Computed values

- CoNi2Cu [R-3m], (11-20) surface, 3.7 Å film: HSE calculated band gap 0.00 eV
- Cs2TeCl4I2 [I4/mmm], (101) surface, 12.5 Å film: optPBE-vdW calculated band gap 2.17 eV
- Ta₄N₅ (100) [I4/m], 10.2 Å thin film: HSE calculated band gap 0.00 eV
- Ag₂BaTe₂ [Pnma]: r²SCAN calculated band gap 1.16 eV
- AuK₂Br₄ [P4/mmm]: WC calculated band gap 0.00 eV
- ZnCo₃ (112̄0) [R3̄m], 5.0 Å thin film: HSE calculated band gap 0.00 eV
- Cd₂RaSb₂ (101̄1) [P3̄m1], 11.1 Å thin film: r²SCAN calculated band gap 0.77 eV
- alpha-bismuth triborate [C2]: MS2 calculated band gap 4.03 eV; vs experimental value: band gap = 4.55 eV (single crystal)
- TeSe (001) [P2₁2₁2₁], 5.6 Å thin film: HSE12s calculated band gap 1.54 eV; vs experimental value: bulk Se0.5Te0.5 (alloy, P3121): optical gap = 0.75 eV (approximate, nominal composition, optical absorption)
- BiYO₂I₂ [P4mm], free-standing 2D crystal, 1 ML: HSE06+D3 calculated band gap 2.73 eV
- ZnCuAs (110) [F4̄3m], 8.1 Å thin film: r²SCAN calculated band gap 0.00 eV
- Ga₂AuPd₂ [P4/mbm]: HSE03+SOC calculated band gap 0.00 eV
- ZnMgSiGeP₄ [I4̄]: HSE calculated band gap 2.12 eV
- Al₂In₂P₃As [P3m1]: HSE calculated band gap 2.16 eV
- SnSeS, sheet: LDA (VWN) calculated band gap 0.77 eV
- RuPt2Al4 [R-3m], (10-11) surface, 10.8 Å film: r²SCAN calculated band gap 0.00 eV
- Al₅P₂As₃ (100) [C2], 13.3 Å thin film: HSE calculated band gap 0.90 eV
- TiVInC [P63mc]: HSE calculated band gap 0.00 eV
- Al₆AuPd₅ (001) [P2/m], 13.0 Å thin film: HSEsol calculated band gap 0.00 eV
- AlInRh₄Sc₂ [P4/mmm]: r²SCAN calculated band gap 0.00 eV
- YGe₂NbO₆ (010) [Amm2], 6.2 Å thin film: r²SCAN calculated band gap 3.33 eV
- V₃AsN (110) [Cmcm], 11.7 Å thin film: HSE calculated band gap 0.00 eV; vs experimental value: bulk V3AsN (filled Re3B type, Cmcm): band gap = 0 eV (a metal, no gap)
- In₂NiY (001) [Cmcm], 3.6 Å thin film: HSE calculated band gap 0.00 eV
- Ti4In3 [P63/m], (0001) surface, 11.8 Å film: HSE calculated band gap 0.00 eV